Computed values

rhombohedral CdI<sub>2</sub> (space group R-3m, rhombohedral), free-standing 2D crystal, 2 layers; r2SCAN+D3(BJ)-ATM; harmonic average of the effective mass of holes over crystal directions 0.647 m0
rhombohedral TiNb<sub>3</sub>C<sub>2</sub>N<sub>2</sub> (space group R3m, rhombohedral), neutral N monovacancy (next to 3 Nb and 3 Ti), 32-atom cell; r2SCAN+SOC; electronic density of states near the Fermi level (within about 0.4 eV) 0.329 states/eV per atom
Y3PBi2 (space group P-3m1); r²SCAN; electronic density of states near the Fermi level (within about 0.4 eV) 0.171 states/eV per atom
orthorhombic SrSiO<sub>3</sub> (010) (space group Pna2<sub>1</sub>, orthorhombic), 5.6 Å film; HSE; ionization potential 6.25 eV
monoclinic Ga<sub>3</sub>AlN<sub>3</sub>As (space group Pm, monoclinic), neutral N monovacancy (site 4 of 6), 32-atom cell, from the pure elements; HSE (remark: doubtful: it includes the strain energy of another functional's geometry); defect formation enthalpy ΔH<sub>f</sub> 2.39 eV
Ru2PtNiAl4 (space group P4/mmm), (110) surface, 8.5 Å film; HSE; calculated band gap 0.00 eV
tetragonal Ca<sub>4</sub>GeTe<sub>5</sub> (space group I4, tetragonal); r²SCAN; harmonic average of the effective mass of holes over crystal directions 0.728 m0; median optical transition energy 4.165 eV
cubic V<sub>4</sub>PS<sub>8</sub> (space group F-43m, cubic), neutral vanadium monovacancy, 26-atom cell; HSE (remark: doubtful); net spin magnetization integrated over the cell 4.076 μB; highest spin moment of any atom 1.722 μB
hcp Ag (space group P6<sub>3</sub>/mmc, hexagonal), Al at a substitutional site, 1 in 36; LDA (remark: doubtful: it includes the strain energy of another functional's geometry); substitution energy E<sub>sub</sub> -0.89 eV
tetragonal Mg<sub>4</sub>Ag<sub>5</sub>Sn (110) (space group P4/mmm, tetragonal), 7.2 Å film; GGA-PBEsol; WF 4.08 eV
orthorhombic HfNb<sub>3</sub>CN<sub>2</sub> (010) (space group Imm2, orthorhombic), 11.1 Å film; N12; calculated band gap 0.00 eV
tetragonal Ta<sub>8</sub>Cr (110) (space group I4/mmm, tetragonal), 13.8 Å film; GGA-PBEsol; electronic density of states near the Fermi level (within about 0.2 eV) 1.279 states/eV per atom
trigonal ScAgSe<sub>2</sub> (space group P-3m1, trigonal); MACE-MPA-0 (machine-learned potential); Voigt–Reuss–Hill shear modulus 17.58 GPa; Young's modulus E in the Hill approximation 48.14 GPa; elastic constant C<sub>11</sub> 95.42 GPa; elastic constant C<sub>12</sub> 48.27 GPa; elastic constant C<sub>13</sub> 42.08 GPa; elastic constant C<sub>33</sub> 95.37 GPa
tetragonal MgSc<sub>2</sub>Ir (space group P4/mmm, tetragonal); TM; electronic density of states near the Fermi level (within about 0.2 eV) 0.602 states/eV per atom
rhombohedral V<sub>6</sub>Cr<sub>7</sub> (space group R-3m, rhombohedral), vanadium-site Mo (15-fold site), 1 in 24; r2SCAN+rVV10; substitution energy E<sub>sub</sub> -0.05 eV
tetragonal MnN, Mn-site Cr, 1 in 16; r²SCAN; unit-cell parameter a 2.972 Å; c 4.153 Å; ⟨d⟩ from the doped site to its 6 NNs 2.090 Å; change in average atomic volume -0.283 %
tetragonal SrPd<sub>4</sub>Si<sub>2</sub> (001) (space group P4<sub>2</sub>/mnm, tetragonal), 3.8 Å film; HSE12s; calculated band gap 0.00 eV
monoclinic Li<sub>4</sub>NbFe<sub>3</sub>O<sub>12</sub> (space group P2, monoclinic); HSE (remark: not the ground state); calculated largest energy gap near the Fermi level 1.119 eV; calculated ε(lowest unoccupied) − ε(highest occupied) 1.119 eV; highest spin moment of any atom 2.713 μB
tetragonal In<sub>2</sub>GaAlAs<sub>4</sub> (space group I-42m, tetragonal), Ga-site Pb, 1 in 5; r²SCAN (remark: doubtful); net spin magnetization integrated over the cell 0.250 μB; highest spin moment of any atom 0.027 μB
TiRh3 (space group Pm-3m), Cu substituting for Ti, 1 in 8; GGA-PBEsol; substitution energy E<sub>sub</sub> 3.15 eV
TaW2Mo2 (space group R-3m), (0001) surface, 4.6 Å film; vdW-DF-cx (remark: doubtful: it includes the strain energy of another functional's geometry); surface energy per unit area 3.53 J/m2
tetragonal AuCu (space group I4<sub>1</sub>/amd, tetragonal); vdW-DF3-opt2 (remark: doubtful: it includes the strain energy of another functional's geometry); heat of formation -0.03 eV/atom [measured: AuCu (P4/mmm): formation enthalpy = -18 kJ/mol, or -0.093 eV/atom (320 K)]
orthorhombic Mn<sub>2</sub>Fe<sub>2</sub>PdNi (space group Amm2, orthorhombic); MACE-MPA-0 (machine-learned potential); average volume per atom 12.7 Å^3/atom
orthorhombic Sc<sub>8</sub>Ru<sub>6</sub>CoRh (space group Cmmm, orthorhombic); PET-OMat-S (machine-learned potential); heat of formation -0.56 eV/atom
PrFe2Si2 (space group I4/mmm); GGA-PBEsol; unit-cell parameter a 3.958 Å; c 9.421 Å; volumetric mass density 6.947 g/cm^3; mean nearest-neighbour (NN) spacing 2.418 Å; closest atom–atom distance 2.254 Å [measured: a = 4.021, c = 10.026 Å (diffraction)]
CrPd4, (001) film, about 8 Å thick, with Mo for the outermost Cr; GGA-PBEsol; mean nearest-neighbour (NN) spacing 2.600 Å; geometric thickness (center to center of the outermost atoms) 5.907 Å; substituent–host nearest-neighbor distance in the film 2.553 Å
orthorhombic CdHg<sub>2</sub>STe<sub>2</sub> (100) (space group Imm2, orthorhombic), 11.2 Å film; HISS+SOC; conduction band minimum below the vacuum level 4.33 eV
infinite-layer SrCuO<sub>2</sub> (space group P4/mmm, tetragonal), Sr-site vanadium, 1 in 8; GGA-PBEsol; unit-cell parameter a 3.880 Å; c 3.309 Å; ⟨d⟩ from the doped site to its 8 NNs 2.206 Å; change in average atomic volume -3.604 %
AgAlSSe (space group Cc); WC (remark: doubtful: it includes the strain energy of another functional's geometry); heat of formation -0.67 eV/atom
rhombohedral Ti<sub>3</sub>VTe<sub>8</sub> (space group R-3m, rhombohedral), free-standing 2D crystal, 2 layers; vdW-DF-cx; WF 4.91 eV
hexagonal Gd2O3 (space group P-3m1), (11-20) surface, 5.6 Å film; HISS; ionization potential 4.84 eV
trigonal Ba<sub>5</sub>V<sub>5</sub>O<sub>14</sub> (space group P-3m1, trigonal), O-site F (2-fold site), 1 in 14; HSE (remark: doubtful); net spin magnetization integrated over the cell 2 μB; highest spin moment of any atom 2.268 μB